Task: estimate the SevenNet-l3i5+D3(BJ) (machine-learned potential) result for a neutral Se-on-Cd antisite (site 3 of 4) in Cd6Se5Te [R3] (24-atom cell, from the pure elements).
Answer: E_f 2.17 eV

Q: What does rSCAN give for anatase TiO2 [I41/amd]?
A: The calculated energy band gap is 2.53 eV.
When TiO2 (I41/amd) is measured, the band gap is 3.2 eV (anatase, bulk value).

Task: estimate the GGA-PBEsol result for Na substituting for Sr in Sr2TiTaO6 [P4/mmm] (1 in 8) (remark: doubtful).
Answer: electronic DOS in a window of about ±0.4 eV centered on the Fermi energy 0.180 states/eV per atom

Task: estimate the GGA-PBE result for a (110)-oriented δ-H2Ti surface [#225] (14.1 Å slab).
Answer: work function Φ 3.17 eV

Task: estimate the GGA-PBEsol result for an ultrathin sheet of Sc2SeTe2.
Answer: calculated energy band gap 0.54 eV

Q: What does GGA-PBE give for V_Sc[0] in Cu2GaO4Sc [#164] (calculated in a cell of 32 atoms)?
A: The average outward relaxation of the first-neighbor shell around the defect is 0.166 Å and the largest atomic shift in the host crystal is 0.166 Å.

Task: estimate the r²SCAN result for Br3Cl3CsPdRb [#5].
Answer: theoretical density 3.972 g/cc, ⟨dNN⟩ 2.681 Å, lattice parameter a 10.20 Å, b 10.43 Å, c lattice constant 7.303 Å and cell angle beta (conventional cell) 133.8 °

Q: What does GGA-PBE give for Al_Ge in scheelite-type GeHfO4 (1 out of 4)?
A: The substitutional energy is -1.40 eV.

Q: What does GGA-PBE give for a sheet of Hf2Zr2Se3S5?
A: The IP is 5.99 eV.

Task: estimate the RPBE result for V_Se[0] in a sheet of Mo3S4Se2 (36-atom supercell, elemental reference states) (remark: doubtful: it includes the strain energy of another functional's geometry).
Answer: E_f 2.08 eV

Q: What does PBE+D3(BJ) give for Ga3InSe3Te [#156]?
A: The lattice parameter a is 3.914 Å and the c lattice constant is 16.44 Å.

Q: What does GGA-PBE give for CoNiSi [#216]?
A: The magnetization M is 0.45 μB per atom.

Q: What does r²SCAN give for Zn_Be (13-fold site) in Au3Be4Cd [#146] (doped with 12.5% zinc)?
A: The lattice parameter a is 6.644 Å, the c lattice constant is 8.649 Å, the average distance from the dopant site to its 13 nearest neighbors is 2.836 Å and the change in cell volume per atom is 3.522 %.

Task: estimate the rVV10 result for V_Se[0] (next to 1 Mo and 2 W) in MoSe4W [#51] (calculated in a cell of 24 atoms).
Answer: calculated maximum bandgap in the neighbourhood of the Fermi energy 0.457 eV and calculated gap between the highest occupied and lowest unoccupied levels 0.457 eV
As measured, Mo0.5W0.5Se2 (monolayer, P63/mmc) has an optical gap of 1.65 eV (monolayer, 12 K, photoluminescence).

Task: estimate the GGA-PBE result for Pt3Se5S [R3] (remark: doubtful).
Answer: electronic DOS in a window of about ±0.2 eV centered on the Fermi energy 0.189 states/eV per atom

Q: What does GGA-PBEsol give for a (100)-oriented Ge5Si surface [#119] (6.0 Å layer with hydrogen surface passivation)?
A: The calculated lowest direct bandgap is 1.382 eV.